DFT results

Zn16Si16Sb31P (space group C2) / HSEsol / theoretical electronic band gap 1.09 eV
K2Zn3Te4 (space group Ibam), neutral Zn vacancy / r2SCAN+rVV10 / total magnetic moment difference (cell with one vacancy minus perfect cell) 0.00 μB
Nb6Cu7(02-21) slab (space group R-3m) / DFT (r2SCAN) / surface energy σ 2.23 J/m²
LiIrGa2 (space group Fm-3m), (221) surface / DFT (r2SCAN) / work function 3.94 eV
CuFe8Ga7Te8O48(10-10) slab (space group P312) / DFT (r2SCAN) / surface energy σ 1.16 J/m²
ScGa3Al8P12 (space group P1) / B3LYP / mean atomic volume 21.5 Å³ per atom
MgCdZn2Se4 (space group I-4) / r2SCAN+rVV10 / mean atomic volume 24.7 Å³ per atom
NiAs-type IrSn (space group P63/mmc), (10-10) surface / DFT (r2SCAN) / work function 4.50 eV
Sc3AsS(101) slab (space group Pnma) / DFT (r2SCAN) / r2SCAN molecular adsorption energy of H2O -1.09 eV
Ca4HfN4(111) slab (space group P-1) / DFT (r2SCAN) / surface energy σ 1.22 J/m²
Hf5N2(510) slab (space group C2/c) / DFT (r2SCAN) / work function 4.01 eV
Li2Ni3Sb2 (space group R3m) / DFT (r2SCAN) / average vacancy-set energy 0.56 eV
AgBiBr4 (space group P2/m) / r2SCAN+rVV10 / heat of formation -0.67 eV atom⁻¹
CuIn2AsTe2 (space group I-4m2), neutral vacancy on the Te sublattice / r2SCAN+rVV10 / total magnetic moment difference (cell with one vacancy minus perfect cell) 0.00 μB
ZnS (space group P6222) / r2SCAN+rVV10 / mean atomic volume 17.5 Å³ per atom; vs experimental value: ZnS (P63mc): volume = 19.81 Å³/atom (diffraction)
ScZr11 (space group P6/mmm) / DFT (r2SCAN) / B_0 86 GPa
CrB-type vanadium monoboride(010) slab / RPA, on RPBE's structures / CO adsorption energy (RPA) -2.85 eV
CaNiGe2(110) slab (space group Cmcm), NM calculation / DFT (r2SCAN) / surface energy σ 0.94 J/m²
Dy3S2Cl5 (space group Pnma) / r2SCAN+rVV10 / mean atomic volume 22.9 Å³ per atom
Pr3ScCo8As8 (space group P4/mmm) / DFT (r2SCAN) / B_0 112 GPa
CdZn3O4 (space group P3m1) / hybrid DFT (HSE06) / HSE06 conduction-band complexity factor 1 / minimum eigenvalue of the electron effective mass tensor at the HSE06 level 0.23 m0 / HSE06 electron effective mass along the heaviest direction 0.25 m0 / smallest HSE06-calculated vertical energy difference between the electron band and the next band near the CB edge 2.36 eV / assured HSE06 conduction-band complexity factor 1 / assured electron DOS mass m_de calculated with the HSE06 hybrid functional 0.24 m0
rock-salt magnesium selenide(100) slab (space group Fm-3m) / r2SCAN+rVV10 / surface energy σ 0.53 J/m²
Sc4As3S (space group Cmmm) / r2SCAN+rVV10 / calculated density 4.61 g/cm^3 / decomposition energy (negative if stable) 3 meV/atom / E_coh 5.41 eV atom⁻¹ / electronic density of states at the Fermi level N(E_F) 0.23 per eV per atom
KNa3Ga4Se6(131) slab (space group C2/m) / r2SCAN+rVV10 / surface energy σ 0.45 J/m²
PrPdZn (space group P-62m), compare: structure / DFT (PBEsol) (remark: 4f levels left out) / volume V from the PBE functional revised for solids (PBEsol) 20.55 Å³ per atom / E_form at the PBEsol level -0.642 eV atom⁻¹
Re3Se4Cl (space group P-1), gap: G0W0, wavelength: 589, thickness: 500 / r2SCAN+rVV10 with independent particles and G0W0's gap / spread of the absorption onset energy E_onset between polarisations 0.12 eV / absorption coefficient at 589 nm 0.00 per μm / photovoltaic efficiency limit for an absorber thickness of 500 nm 17.9 % / independent-particle electronic dielectric constant 10.65
C15 HfW2 / DFT (r2SCAN) / magnetization M 0.00 μ_B/atom
Ta5Nb5Mo2(010) slab (space group C2/m) / DFT (r2SCAN) / surface energy σ 2.48 J/m²
layered perovskite distrontium ruthenate (space group I4/mmm), neutral vacancy on the O sublattice / r2SCAN with the RPA's correction / RPA-corrected E_f(V_O) 3.72 eV
Pt2CdSb(111) slab (space group Fm-3m) / r2SCAN+rVV10 / surface energy σ 0.72 J/m²
Mg5VO6 (space group C2/m), neutral vacancy on the vanadium sublattice / r2SCAN+U / total magnetic moment difference (cell with one vacancy minus perfect cell) 2.15 μB
Sb2TeI (space group R-3m) / r2SCAN+rVV10 / mean atomic volume 35.9 Å³ per atom